MoIr2Co (Ama2) (+2% uniaxial strain along [100]) was studied in r2SCAN, where its atomic volume equals 13.9 Å3/atom. Ni7Au2 (P-62m) was studied in MACE-MPA-0 (machine-learned potential), where its atomic volume equals 12.8 Å3/atom. Within PET-MAD-S 1.6 (machine-learned potential), In4GaSb5 (R-3m) is found to have an atomic volume of 27.2 Å3/atom. Within MACE-MPA-0 (machine-learned potential), ordered Fe2NiAl0.5Ga0.5 (P-4m2) is found to have an atomic volume of 12.1 Å3/atom. Within PBEsol, SmSF (P4/nmm) (at 16 GPa) is found to have an atomic volume of 14.9 Å3/atom. In the lab, SmSF (P4/nmm) at ambient pressure shows a volume of 17.18 Å³/atom (diffraction). Fe3GaCd2 (P4/mmm) was studied in MACE-MPA-0 (machine-learned potential), where its atomic volume equals 15.1 Å3/atom. rocksalt titanium(IV) carbide (uniaxial [110] strain of +1%) was studied in r2SCAN, where its atomic volume equals 10.2 Å3/atom. As measured, unstrained TiC (Fm-3m) has a volume of 10.13 Å³/atom (diffraction). Within r2SCAN, Cu2ZnSiS2Se2 (Fmm2) (at 8 GPa) is found to have an atomic volume of 17.9 Å3/atom. BGa3Al3Sb7 (R3m) was studied in r2SCAN, where its atomic volume equals 27.7 Å3/atom. Within r2SCAN, ordered PdSi2.5Ge0.5P2 (P1) (uniaxial [010] strain of -1.5%) is found to have an atomic volume of 17.3 Å3/atom. Sc4In3Ge (Pmm2) was studied in PBEsol, where its atomic volume equals 22.1 Å3/atom. Within r2SCAN+SOC, β-TaNO (P21/c) (at 5 GPa) is found to have an atomic volume of 10.5 Å3/atom. Experimentally, TaNO (P21/c) at ambient pressure has a volume of 10.76 Å³/atom (diffraction).